Computed values

TaO2 (space group Pa-3) by LDA → V/N 10.4 Å3/atom [experimental value: TaO2 (I41/a): volume 11.31 Å³/atom (diffraction)]
YScCl₆ (space group R3, rhombohedral) by PBE+D3(BJ) → V/N 27.5 Å3/atom
ScInAl₂N₄ (space group P2/m, monoclinic), -1% biaxial strain in the (001) plane by PET-OMat-S (machine-learned potential) → V/N 10.1 Å3/atom
InGa₂Al₃As₆ (space group P31m, trigonal) by PBE+D3 → V/N 24.0 Å3/atom
RbO (space group Fm3̄m, cubic) by LDA → V/N 19.7 Å3/atom
MgSiO₃ (space group Pbcn, orthorhombic), -4.5% biaxial strain in the (010) plane by MACE-MPA-0 (machine-learned potential) → V/N 10.6 Å3/atom [experimental value: unstrained MgSiO3 (Pbcn): volume 10.76 Å³/atom (298 K, diffraction)]
ordered Ga₀.₂Al₀.₈As (space group Cm, monoclinic) by r²SCAN → V/N 22.9 Å3/atom
MoCr₂Pb₆ (space group C222, orthorhombic) by PBE (remark: not the ground state; doubtful) → V/N 25.0 Å3/atom
MgZn4O5 (space group I-4m2), -4.5% biaxial strain in the (100) plane by SevenNet-0 (machine-learned potential) → V/N 11.8 Å3/atom
Mn (space group Fm3̄m, cubic) by PBE (remark: doubtful) → V/N 10.8 Å3/atom [experimental value: Mn (I-43m): volume 12.21 Å³/atom (298 K, diffraction)]
anatase TiO₂, at 6 GPa by PBE → V/N 11.3 Å3/atom [experimental value: TiO2 (I41/amd) at ambient pressure: volume 11.35 Å³/atom (298 K, diffraction)]
Cu₃SbSe₄ (space group R3m, rhombohedral), at 1.5 GPa by PBE+D3(BJ) → V/N 22.3 Å3/atom [experimental value: Cu3SbSe4 (I-42m) at ambient pressure: volume 22.59 Å³/atom (diffraction)]
Al2SbAs (space group P-4m2) by SevenNet-l3i5 (machine-learned potential) → V/N 27.2 Å3/atom
ordered CdS₀.₆Se₀.₄ (space group R3m, rhombohedral) by LDA → V/N 25.6 Å3/atom
reidite (ZrSiO₄) (space group I4₁/a, tetragonal), -1% biaxial strain in the (001) plane by SevenNet-0+D3(BJ) (machine-learned potential) → V/N 9.9 Å3/atom [experimental value: unstrained ZrSiO4 (I41/a): volume 10.09 Å³/atom (diffraction)]
ordered InP₀.₅As₀.₅ (space group P4̄m2, tetragonal) by MACE-MPA-0 (machine-learned potential) → V/N 28.1 Å3/atom
SiC (space group Imm2, orthorhombic) by r²SCAN → V/N 10.7 Å3/atom [experimental value: SiC (R3m): volume 10.33 Å³/atom (diffraction)]
HfTi₂NbSi₈ (space group Amm2, orthorhombic) by PBEsol → V/N 14.6 Å3/atom
GeSnSTe (space group P4/mmm, tetragonal), at 8 GPa by r²SCAN → V/N 23.4 Å3/atom
In₂Ga₅As₂Sb₅ (space group Cm, monoclinic), +0.5% biaxial strain in the (100) plane by PET-OMat-S (machine-learned potential) → V/N 30.1 Å3/atom
GeSiO4 (space group Cc), -1.6% biaxial strain in the (001) plane by MACE-MPA-0 (machine-learned potential) → V/N 16.0 Å3/atom
PbZrO₃ (space group Amm2, orthorhombic) by SevenNet-l3i5 (machine-learned potential) → V/N 15.2 Å3/atom [experimental value: volume 14.36 Å³/atom (diffraction)]
Th₂BiPTe₂ (space group P4̄m2, tetragonal) by r²SCAN → V/N 28.9 Å3/atom
rock-salt SrSe, at 4 GPa by SCAN → V/N 28.5 Å3/atom [experimental value: SrSe (Fm-3m) at ambient pressure: volume 30.23 Å³/atom (diffraction)]
ZrSnGeSi3N8 (space group R3m), +2.4% uniaxial strain along [0001] by PBEsol → V/N 10.4 Å3/atom
TlCl (space group Cmcm, orthorhombic) by PBEsol → V/N 29.0 Å3/atom [experimental value: TlCl (Pm-3m): volume 29.68 Å³/atom (diffraction)]
Rb₆AuCuO₂ (space group P6̄m2, hexagonal) by MACE-MPA-0 (machine-learned potential) → V/N 36.2 Å3/atom
CdSn₃O₄ (space group Pm3̄m, cubic) by PET-OMat-S (machine-learned potential) → V/N 16.0 Å3/atom
ordered BaSi₁.₅Ge₀.₅ (space group P1̄, triclinic) by PBEsol → V/N 25.5 Å3/atom
ordered In₀.₅Ga₀.₅Sb (space group Pmmn, orthorhombic), at 6 GPa by PBEsol → V/N 23.3 Å3/atom
Al₄Te₂SeS (space group P3m1, trigonal) by LDA → V/N 26.0 Å3/atom
BaO₂ (space group Pnma, orthorhombic), at 4.5 GPa by r²SCAN → V/N 15.7 Å3/atom [experimental value: BaO2 (I4/mmm) at ambient pressure: volume 16.52 Å³/atom (diffraction)]